With r2SCAN, we obtain for cadmium stannate (No. 55) (+1.2% (100) biaxial strain) a volume of 13 Å3/atom. Measurements on unstrained Cd2SnO4 (Pbam) find a volume of 12.51 Å³/atom (diffraction).
With MACE-MPA-0 (machine-learned potential), we obtain for La2Rh4ZnGe3 (P-4m2) (remark: without LO-TO splitting) a highest-frequency Γ mode without LO–TO splitting of 210 cm^-1.
With PBEsol, we obtain for Mg3NiSc4 (Im-3m) a ΔE<sub>f</sub> of 0.0 eV/atom.
Calculations on ordered InP<sub>0.875</sub>As<sub>0.125</sub> (No. 156) with PET-OMat-S (machine-learned potential) yield an elastic modulus C<sub>44</sub> of 26.00 GPa, a Hill-averaged Poisson ratio of 0.270, a hardness (Vickers, empirical estimate) of 4.582 GPa, a longitudinal sound velocity v<sub>l</sub> (polycrystalline) of 4.537 km/s, a polycrystalline shear wave velocity of 2.546 km/s and a Debye temperature Θ<sub>D</sub> from the average sound velocity of 281.8 K.
With PBEsol, we obtain for HfFeNiSi<sub>2</sub> (No. 119) (-2.4% uniaxial deformation along [001], cell otherwise fixed) a softest optical mode frequency at q = 0 (negative if unstable) of 143.4 cm^-1.
With rev-vdW-DF2, we obtain for Pb<sub>3</sub>Sn<sub>2</sub>S<sub>2</sub>Se<sub>3</sub> (No. 160) (-1% (11-20) biaxial strain) a volume of 28 Å3/atom.
Calculations on Al2Ga2As3Sb (Amm2) with OFR2 yield an electron effective mass of 0.10 m0.
Calculations on Zr<sub>3</sub>Ir<sub>6</sub>Fe<sub>2</sub>Co (No. 12) with vdW-DF-cx (remark: doubtful: it includes the strain energy of another functional's geometry) yield an energy relative to the composition-weighted average of ZrIr<sub>2</sub>Co and ZrIr<sub>2</sub>Fe in their P4/mmm forms of -2.354 meV/atom.
With PET-OMat-S+D3(BJ) (machine-learned potential), we obtain for Cs<sub>2</sub>AgAuTe<sub>2</sub> (No. 187) (+0.5% [0001] uniaxial strain) (remark: without LO-TO splitting) a highest-frequency Γ mode without LO–TO splitting of 142 cm^-1.
Calculations on CoCuSn<sub>4</sub> (No. 123) with PET-OMat-S (machine-learned potential) yield a softest optical mode frequency at q = 0 (negative if unstable) of 45.79 cm^-1.
Calculations on NaRa2O6Br (Fm-3m) with PBEsol yield a G<sub>H</sub> of 46.15 GPa, a Hill Young's modulus E<sub>H</sub> of 117.2 GPa, an elastic modulus C<sub>11</sub> of 139.9 GPa, an elastic modulus C<sub>12</sub> of 57.52 GPa and an elastic modulus C<sub>44</sub> of 49.79 GPa.
With LAK, we obtain for Cu2CdSnSe3Te (Cm) a calculated lowest direct bandgap of 0.190 eV.
Calculations on downeyite (selenium dioxide) with MACE-MPA-0+D3(BJ) (machine-learned potential) yield a volume of 15 Å3/atom. Measurements on SeO2 (P42/mbc) find a volume of 14.75 Å³/atom (286 K, diffraction).
Calculations on Ruddlesden-Popper strontium orthotitanate (+1% (110) biaxial strain) with r2SCAN yield a strain component in the direction normal to (110) of -0.623 %.
With PBEsol, we obtain for GaAl<sub>2</sub>N<sub>3</sub> (No. 186) (remark: without LO-TO splitting) a highest-frequency Γ mode without LO–TO splitting of 837 cm^-1.
Calculations on α-molybdenum ditelluride (+2% [11-20] uniaxial strain) with r²SCAN+rVV10 (remark: without LO-TO splitting) yield a highest-frequency Γ mode without LO–TO splitting of 291 cm^-1. Experiment gives unstrained MoTe2 (P63/mmc) a highest zone-centre phonon of 290 cm⁻¹ (micro-Raman).
With HISS, we obtain for Cu (Fm-3m) (-1% uniaxial strain along [001]) an average DOS within approximately ±0.2 eV of the Fermi level of 0.209 states/eV per atom and a mean magnitude of the group velocity on the Fermi surface of 15.57 10⁵ m/s.
With r2SCAN, we obtain for La<sub>3</sub>C<sub>2</sub> (No. 164) a volume of 26 Å3/atom.
With N12-SX, we obtain for MoCu<sub>3</sub> (No. 123) an average DOS within approximately ±0.2 eV of the Fermi level of 0.371 states/eV per atom and a mean magnitude of the group velocity on the Fermi surface of 7.004 10⁵ m/s.
With PBEsol+DMFT, we obtain for dicobalt boride (No. 140) (-0.8% (001) biaxial strain) a maximum PM-phase persistent d-shell moment of 0.445 μ_B, a maximum short-time (τ = 0) d-shell moment of 1.489 μ_B and a quasiparticle mass enhancement 1/Z of 1.753.
With PET-MAD-S 1.6 (machine-learned potential), we obtain for Mo<sub>2</sub>Ga (No. 139) a volume of 15 Å3/atom.
With SevenNet-0 (machine-learned potential), we obtain for MgZr3N (Pm-3m) a ΔE<sub>f</sub> of -0.8 eV/atom.
Calculations on Lu<sub>4</sub>S<sub>4</sub>TeSe (No. 12) with PBEsol yield a volume of 26 Å3/atom.
Calculations on Nb<sub>2</sub>AuC (No. 166) with HSE06 yield a ΔE<sub>f</sub> of -0.5 eV/atom.
With PBEsol, we obtain for Be<sub>2</sub>CdSSe<sub>2</sub> (No. 36) a low-frequency dielectric constant of 9.
With PBEsol, we obtain for Ge<sub>3</sub>Si<sub>6</sub>C (No. 160) a ΔE<sub>f</sub> of 0.2 eV/atom.
Calculations on ZrVC (C2/m) (on the lattice of ZrTiC) with r2SCAN yield a nearest-neighbor distance averaged over all atoms of 2.140 Å and an average distance from the V site to its 3 nearest neighbors of 2.052 Å.
With PBEsol, we obtain for Sc<sub>2</sub>ZnGa (No. 225) an average DOS within approximately ±0.2 eV of the Fermi level of 0.674 states/eV per atom and a mean magnitude of the group velocity on the Fermi surface of 3.037 10⁵ m/s.
Calculations on NaAlSe2 (P-3m1) with HSE06 yield a ΔE<sub>f</sub> of -1.1 eV/atom.
Calculations on Co<sub>2</sub>Sn<sub>3</sub> (No. 164) with SevenNet-l3i5 (machine-learned potential) (remark: without LO-TO splitting) yield a highest-frequency Γ mode without LO–TO splitting of 155 cm^-1.
With PET-OMat-S (machine-learned potential), we obtain for Al<sub>2</sub>In<sub>2</sub>PAsSb<sub>2</sub> (No. 42) a softest optical mode frequency at q = 0 (negative if unstable) of 53.20 cm^-1.
With r2SCAN, we obtain for TiMnGa (No. 107) an elastic modulus C<sub>33</sub> of 227.4 GPa, an elastic modulus C<sub>44</sub> of 104.2 GPa, a Hill-averaged Poisson ratio of 0.271, a longitudinal sound velocity v<sub>l</sub> (polycrystalline) of 6.437 km/s, a polycrystalline shear wave velocity of 3.607 km/s and a Debye temperature Θ<sub>D</sub> from the average sound velocity of 501.5 K.